vdW-DF-C09 gives tetragonal ordered Ba3Mg0.5Hg0.5 in I4/mmm, #139 a formation enthalpy of -0.08 eV atom⁻¹.

mBEEF gives tetragonal Mg5PdIn2 intermetallic in I4/mmm, #139 an average volume per atom of 20.0 Å3/atom.

PET-OMat-S (machine-learned potential) gives RhCo6 in C2/m (remark: without LO-TO splitting) a top zone-centre optical mode of 255 cm⁻¹.

rev-vdW-DF2 predicts that triclinic SSe in P1, #1 (at 6 GPa) (remark: doubtful: it relaxed to a cell whose proportions differ from the given one's by over 8%) has a hole effective mass (harmonic mean over directions) of 0.188 m₀.

PBEsol gives orthorhombic lanthanum bismuth indium oxide LaBiIn2O6 in Pmn2_1, #31 (+1% (010) biaxial strain, out-of-plane dimension fixed) a strong optical absorption onset E_onset at 10 μm⁻¹ of 3.217 eV, an optical reflectance for 589 nm light of 19.91 %, an index of refraction n for 589 nm light of 2.611, an absorption index k at 589 nm of 0.000, an index of refraction n for 193 nm light of 1.979 and an absorption index k at 193 nm of 1.405.

HSE06 predicts that tetragonal Bi2O2Se in I4/mmm, #139 (shear strain of +2.25% between the [001] and [100] directions) has a calculated energy gap of 1.14 eV.

rMS-RPBEl gives TiPtGe in P4/nmm a formation enthalpy of -0.61 eV atom⁻¹.

PBEsol+DMFT predicts that Mg3Co4Ga in P4/mmm (on the lattice of Mg3Rh4Ga) has a max. long-lived d moment (PM state) of 0.801 μB, a largest instantaneous d-electron local moment of 1.472 μB and a quasi-particle mass in units of the bare band mass of 2.530.

TM gives tetragonal CGe4Si4Sn in I-4m2, #119 (remark: doubtful: it includes the strain energy of another functional's geometry) a formation enthalpy of 0.26 eV atom⁻¹.

r2SCAN predicts that Cs2HgSnS4 in C2 has an electron band mass of 0.43 m₀.

PBEsol+DMFT predicts that hexagonal Fe2Pt7 intermetallic in P-62m, #189 has a max. long-lived d moment (PM state) of 2.839 μB and a largest instantaneous d-electron local moment of 2.978 μB.

PET-OMat-S (machine-learned potential) gives cubic La2SbSe in Fd-3m, #227 a formation enthalpy of -1.64 eV atom⁻¹.

rev-vdW-DF2 gives monoclinic P2Te3 in C2/m, #12 (remark: doubtful: it relaxed to a cell whose proportions differ from the given one's by over 8%) a formation enthalpy of 0.15 eV atom⁻¹.

PET-OMat-S (machine-learned potential) predicts that In3Ga4P6As in Cm has an average volume per atom of 23.6 Å3/atom.

In the lab, RbMnBi (P4/nmm) shows an ordered moment of 4.24 μB (powder, for Mn, 4.2 K, neutron diffraction). rev-vdW-DF2+SOC predicts that tetragonal RbMnBi intermetallic in P4/nmm, #129 has a highest spin moment of any atom of 3.888 μB and a maximum absolute site-resolved orbital moment m_orb of 0.115 μB.

r2SCAN gives rhombohedral lanthanum yttrium aluminum oxide La2YAlO6 in R-3, #148 (remark: doubtful) an electron band mass of 2.82 m₀.